enargite AsCu₃S₄, (001) biaxial strain, ε = +1% by PBE+D3 => calculated band gap 0.00 eV; vs experimental value: unstrained AsCu3S4 (Pmn21): band gap = 1.24 eV
ordered Hf₀.₅Zr₀.₅S₂, two-dimensional crystal, +2.4% uniaxial strain along the shortest lattice vector by LDA => energy relative to the unstrained cell 5.366 meV/atom, uniaxial stress, positive in tension 1.899 N/m